Computed values

When CsS3 (P-1) is measured, the volume is 30.64 Å³/atom (diffraction). CsS3 (P-1) was studied in r²SCAN, where its volume equals 31.8 Å³ per atom. Within GGA-PBEsol, Ca2HfSe4 (I4/mmm, #139) is found to have a volume of 27.1 Å³ per atom. Within HSE, Ru8Si (I4/mmm) (-2.4% uniaxial strain along [110]) is found to have a volume of 13.1 Å³ per atom. Cd2HgZnS4 (Pm, #6) (-3% (001) biaxial strain) was studied in r²SCAN, where its volume equals 23.4 Å³ per atom. La4SiSbS2 (Imma, #74) was studied in r²SCAN, where its volume equals 29.2 Å³ per atom. PbSn2HgTe4 (Imma, #74) (Imma chemical order, 46% hetero-pairs) was studied in GGA-PBEsol, where its volume equals 30.6 Å³ per atom. Fe2Co3Ga (C2/m) was studied in GGA-PBEsol, where its volume equals 11.1 Å³ per atom. SrScF5 (Immm, #71) was studied in PET-MAD-S 1.6 (machine-learned potential), where its volume equals 17.4 Å³ per atom. Cs2NaNF6 (Fm-3m, #225) (pressure: 6 GPa) was studied in WC, where its volume equals 13.9 Å³ per atom. Experimentally, Ba3V2O3S4 (P63) has a volume of 22.12 Å³/atom (293 K, diffraction). Within GGA-PBEsol, Ba3V2O3S4 (P63, #173) is found to have a volume of 21.4 Å³ per atom. Experimentally, TiTe (P63/mmc) at ambient pressure has a volume of 20.34 Å³/atom (diffraction). Within N12, NiAs-type titanium(II) telluride (P63/mmc, #194) (pressure: 4.5 GPa) is found to have a volume of 18.9 Å³ per atom. Within r²SCAN, TaMn4Al3 (P4/mmm) (remark: doubtful: the run may have ended in a false, metastable or unconverged electronic or spin state) is found to have a volume of 13.5 Å³ per atom. xenon (Xe) (Im-3m, #229) was studied in MACE-MPA-0+D3(BJ) (machine-learned potential), where its volume equals 63.9 Å³ per atom. Measurements on Pb3O4 (P42/mbc) find a volume of 18.20 Å³/atom (293 K, diffraction). minium (lead tetroxide) was studied in PET-OMat-S (machine-learned potential), where its volume equals 19.7 Å³ per atom. As measured, ZnWO4 (P2/c) at ambient pressure has a volume of 11.07 Å³/atom (293 K, diffraction). Within HSE, ZnWO4 (P2/c) (at 10 GPa) is found to have a volume of 10.5 Å³ per atom. Within PET-MAD-S 1.6+D3(BJ) (machine-learned potential), ScSiSe3 (R-3, #148) (+1.5% (0001) biaxial strain) is found to have a volume of 24.7 Å³ per atom. Sn3Pb3Se5Te (P4mm, #99) was studied in PET-OMAD-S (machine-learned potential), where its volume equals 28.4 Å³ per atom. When unstrained HgTe (F-43m) is measured, the volume is 33.50 Å³/atom (diffraction). Within B1WC, coloradoite (mercuric telluride) (-1% (110) biaxial strain) is found to have a volume of 33.8 Å³ per atom. Within GGA-PBEsol, V3Cr3Ge2 (R32, #155) is found to have a volume of 12.2 Å³ per atom. Cd2HgBeTe4 (Cm) was studied in HSE, where its volume equals 31.7 Å³ per atom. Sn3Si3N8 (C2) was studied in GGA-PBEsol, where its volume equals 12.1 Å³ per atom. ScAgTe2 (P3m1, #156) was studied in MACE-MPA-0 (machine-learned potential), where its volume equals 29.8 Å³ per atom. Ta3W13 (Amm2, #38) was studied in r²SCAN, where its volume equals 16.3 Å³ per atom. Within HSE, BaZn3Si (P4/nmm, #129) is found to have a volume of 21.7 Å³ per atom. Within Stillinger-Weber (force field), Cd6HgTe7 (R3m, #160) is found to have a volume of 33.9 Å³ per atom. Within PET-OMat-S (machine-learned potential), V6Ru7 (R-3m, #166) ([0001] axis strained uniaxially by +0.75%) is found to have a volume of 13.7 Å³ per atom. In experiments on unstrained C13H11Br2N2Sb (Cm), the volume is 12.23 Å³/atom (120 K, diffraction). C13H11Br2N2Sb (Cm) (+1% biaxial strain in the (001) plane) was studied in HSE, where its volume equals 15.1 Å³ per atom. Within DFT-LDA, Ge3Si (P21/m, #11) (-2% (001) biaxial strain) is found to have a volume of 20.5 Å³ per atom. When C14H12N2O4 (P-1) is measured, the volume is 9.58 Å³/atom (150 K, diffraction). Within PET-OMAD-S+D3(BJ) (machine-learned potential), C14H12N2O4 (P-1) is found to have a volume of 9.0 Å³ per atom. Within GGA-PBEsol, TiNb2C2 (P4/mbm, #127) is found to have a volume of 11.3 Å³ per atom. Mg8SeTe7 (Fmm2, #42) (+0.75% (100) biaxial strain) was studied in GGA-PBEsol, where its volume equals 32.6 Å³ per atom. When C6H10N2O4 (Ibam) is measured, the volume is 8.17 Å³/atom (293 K, diffraction). C6H10N2O4 (Ibam, #72) was studied in r²SCAN+D4, where its volume equals 7.8 Å³ per atom.